Calculated properties

Within r2SCAN+rVV10, Rb4BiNp3Te8 in R-3m is found to have a cell volume per atom of 39 Å3/atom.

As measured, NaZn2(SeO3)2(OH) (Pnma) has a volume of 12.97 Å³/atom (298 K, diffraction). NaZn2(SeO3)2(OH) in Pnma was studied in r2SCAN, where its cell volume per atom equals 13 Å3/atom.

Cs2Pb2SeS2 in C2/m was studied in r2SCAN+rVV10, where its cell volume per atom equals 35 Å3/atom.

Li3Ho2YTe6 in C2/m was studied in r2SCAN+rVV10, where its cell volume per atom equals 28 Å3/atom.

V3Zn2C in P4132 was studied in r2SCAN, where its cell volume per atom equals 12 Å3/atom.

Within r2SCAN, Li2RhNpO6 in P2_1/c is found to have a cell volume per atom of 11 Å3/atom.

Ba2MgSn6 in P-3m1 was studied in r2SCAN, where its cell volume per atom equals 30 Å3/atom.

Ti2IrCu in P4/mmm was studied in r2SCAN, where its cell volume per atom equals 15 Å3/atom.

AuPbSb in P6_3mc was studied in r2SCAN+rVV10, where its cell volume per atom equals 27 Å3/atom.

Within r2SCAN, BaCuGe2 in R-3m is found to have a cell volume per atom of 23 Å3/atom.

Within r2SCAN+rVV10, Ca4Rh2CuZn in P-6m2 is found to have a cell volume per atom of 27 Å3/atom.

Within r2SCAN, FeCoAlSi in F-43m is found to have a cell volume per atom of 11 Å3/atom.

In the lab, Mn3Ta2O8 (I41/a) shows a volume of 11.81 Å³/atom (100 K, diffraction). Within r2SCAN+U, Mn3Ta2O8 in I41/a is found to have a cell volume per atom of 12 Å3/atom.

Sc4IrAu3 in P4/mmm was studied in r2SCAN, where its cell volume per atom equals 19 Å3/atom.

Within r2SCAN+U, MnAlW2O8 in P-1 is found to have a cell volume per atom of 11 Å3/atom.

Within r2SCAN+rVV10, Cd2AsCl in Pmma is found to have a cell volume per atom of 29 Å3/atom.

Y2CoRhAl4 in Amm2 was studied in r2SCAN, where its cell volume per atom equals 18 Å3/atom.

Within r2SCAN, TaNi14In in P4/mmm is found to have a cell volume per atom of 11 Å3/atom.

Within r2SCAN, Ba14SrIr in Imm2 is found to have a cell volume per atom of 60 Å3/atom.

BaMg2MnH8 in P4_2/mmc was studied in r2SCAN, where its cell volume per atom equals 11 Å3/atom.

In the lab, C6H2Cl4 (P21/c) shows a volume of 15.68 Å³/atom (90 K, diffraction). Within r2SCAN+rVV10, C6H2Cl4 in P2_1/c is found to have a cell volume per atom of 15 Å3/atom.

Ba6Bi2NF in Fm-3m was studied in r2SCAN+rVV10, where its cell volume per atom equals 33 Å3/atom.

K5Pb24 in I-43m was studied in r2SCAN, where its cell volume per atom equals 33 Å3/atom.

CaCrH5 in Pnma was studied in r2SCAN, where its cell volume per atom equals 9 Å3/atom.

Within r2SCAN, NbIrAuZn in P4mm is found to have a cell volume per atom of 16 Å3/atom.

Within r2SCAN, LiBiCuO3 in P-1 is found to have a cell volume per atom of 13 Å3/atom.

Ta8Nb21 in I4/m was studied in r2SCAN, where its cell volume per atom equals 18 Å3/atom.

Within r2SCAN, Ag2Au3Zn4 in C2/m is found to have a cell volume per atom of 16 Å3/atom.

Within r2SCAN, BiGa(SeO3)3 in P2_12_12_1 is found to have a cell volume per atom of 15 Å3/atom.

Within r2SCAN, Mg3AgBi in P2_1/m is found to have a cell volume per atom of 23 Å3/atom.

ZrNbNi6 in P-6m2 was studied in r2SCAN, where its cell volume per atom equals 12 Å3/atom.

Within r2SCAN, BaMgCu2Si2 in P-3m1 is found to have a cell volume per atom of 20 Å3/atom.